At the MACE-MPA-0 (machine-learned potential) level, SiO2 (space group C2/c) (-1.6% biaxial strain in the (010) plane) shows an energy relative to the unstrained cell of 2.116 meV/atom and a mean in-plane stress, positive in tension of -1.354 GPa.

At the PET-OMat-S (machine-learned potential) level, ZrTi7N4 (space group Cm) shows a lowest optical phonon at the zone centre (negative if imaginary) of 104.0 cm⁻¹.

At the RPBE level, VN (space group P4/nmm) (under an applied pressure of 8 GPa) shows a calculated band gap of 0.00 eV. Experimentally, VN (NaCl type, Fm-3m) at ambient pressure has a band gap of 0 eV (a metal, no gap).

At the r2SCAN+D4 level, MgSe (space group P63mc) shows a volume of 26.0 Å³ per atom.

According to SevenNet-0+D3(BJ) (machine-learned potential), ZrRuN2 (space group R-3m) (+3% uniaxial strain along [11-20]) has a volume of 10.6 Å³ per atom.

At the rev-vdW-DF2 level, Ge2SSe (space group Pmn21) (+2.4% biaxial strain in the (010) plane, other dimensions held) shows an electron effective mass of 0.28 electron masses.

At the DFT (PBEsol) level, PbZrO3 (space group Amm2) (+1.2% equibiaxial strain in (001)) shows a calculated smallest direct gap of 2.804 eV.

At the DFT (r2SCAN) level, antifluorite Mg2Sn (remark: without LO-TO splitting) shows a highest zone-center phonon of 224 cm⁻¹. Experimentally, it has a highest zone-centre phonon of 221 cm⁻¹ (antifluorite, ceramic, 300 K, Raman spectroscopy).

At the DFT (PBEsol) level, ordered Mg0.25Zn0.75O (space group Pmm2) (under an applied pressure of 5 GPa) (remark: doubtful) shows a static dielectric constant of 8.2.

At the DFT-LDA level, In2Al5 (space group C2/m) (-0.5% equibiaxial strain in (100)) shows a longest distance from Al to its first shell of neighbours of 3.187 Å and a strain normal to the (100) plane of 0.638 %.

According to optB88-vdW, LiLu4ScS8 (space group F-43m) has a volume of 23.7 Å³ per atom.

According to DFT (r2SCAN), NbWAs2P2 (space group Cm) (-3% uniaxial strain along [001]) has a density of states within about 0.2 eV of the Fermi level of 0.405 states/eV per atom, an energy relative to the unstrained cell of 10.59 meV/atom and a uniaxial stress, positive in tension of -6.842 GPa.

According to DFT (PBEsol), Mn3SnC (space group Pm-3m) has a magnetic moment of 0.65 μB per atom. In experiments on Mn3SnC (Pm-3m), the saturation moment per atom is 0.234 μB (cubic antiperovskite, powder, 5 K, SQUID magnetization).

According to PET-OMat-S (machine-learned potential), η-Cu2In (space group P63/mmc) (at 7.5 GPa) has a volume of 14.4 Å³ per atom.

According to r2SCAN+D3(BJ), β-Ge3N4 (space group P63/m) (+3% equibiaxial strain in (0001)) has an energy relative to the unstrained cell of 29.52 meV/atom and a mean in-plane stress, positive in tension of 12.39 GPa.

According to DFT (r2SCAN), YScInN3 (space group I4mm) (+2% equibiaxial strain in (100)) has a lowest optical phonon at the zone centre (negative if imaginary) of 100.7 cm⁻¹.

According to DFT-LDA, InAl2GaS6 (space group R3) (+3.6% biaxial strain in the (11-20) plane) has an electron effective mass of 0.14 electron masses.

According to DFT (PBE), Li2AgAl (space group Fm-3m) has a bulk modulus of 44 GPa.

According to DFT (PBEsol), MgSiP2 (space group Pna21) (at the lattice parameters of MgSiAs2) (remark: without LO-TO splitting) has a highest zone-center phonon of 434 cm⁻¹.

At the RPBE level, Hf4CrN5 (space group I4/m) shows a magnetic moment of 0.22 μB per atom.

According to DFT (PBEsol), Pt (space group Fm-3m) (-1.5% biaxial strain in the (001) plane) has a density of states within about 0.2 eV of the Fermi level of 1.854 states/eV per atom and a mean Fermi velocity of 4.086 10⁵ m/s.

At the DFT (PBEsol) level, a two-dimensional structure of WS2 (εyy = +3.2%, other strain components zero, y in-plane and ⊥ shortest lattice vector) shows an ionization energy of 5.72 eV.

At the DFT (PBEsol) level, hexagonal InN (-1.5% equibiaxial strain in (0001)) (remark: without LO-TO splitting) shows a highest zone-center phonon of 578 cm⁻¹. Experimentally, InN (F-43m) has a highest zone-centre phonon of 457 cm⁻¹ (film, Raman scattering).

According to rev-vdW-DF2, cubic SrMoO3 (space group Pm-3m) (at 2 GPa) has a density of states within about 0.2 eV of the Fermi level of 0.363 states/eV per atom.

At the vdW-DF-cx level, CoNiSi4 (space group R-3m) (+3% equibiaxial strain in (0001)) shows a density of states within about 0.2 eV of the Fermi level of 0.220 states/eV per atom, an energy relative to the unstrained cell of 22.62 meV/atom and a mean in-plane stress, positive in tension of 8.680 GPa.

At the DFT (PBEsol) level, HfZr2TaSi4 (space group Pmmm) (under an applied pressure of 3 GPa) shows a lattice constant a of 3.765 Å, a lattice constant b of 4.618 Å, a lattice constant c of 7.582 Å, a density of 8.242 g/cm³, a mean distance to the nearest neighbour of 2.656 Å and a shortest distance from Zr to its first shell of neighbours of 2.697 Å.

According to MACE-MPA-0 (machine-learned potential), LiAg3Ir2O6 (space group C2/m) (-2% uniaxial strain parallel to [010]) has an energy relative to the unstrained cell of 1.438 meV/atom and a uniaxial stress, positive in tension of -1.740 GPa.

At the DFT (PBEsol) level, In2AlN3 (space group P3m1) shows a volume of 13.8 Å³ per atom.

At the r2SCAN+rVV10 level, ordered AlP0.75As0.25 (space group Amm2) shows a calculated smallest direct gap of 1.685 eV.

According to DFT (PBE), a two-dimensional structure of MnTe (remark: not the ground state) has a work function of 4.21 eV.

According to MACE-MPA-0 (machine-learned potential), LiPd4PBi2 (space group P4/mmm) has a formation energy of -0.26 eV per atom.

At the DFT (PBE) level, Si2N2O (space group Cmc21) (remark: without LO-TO splitting) shows a highest zone-center phonon of 1041 cm⁻¹.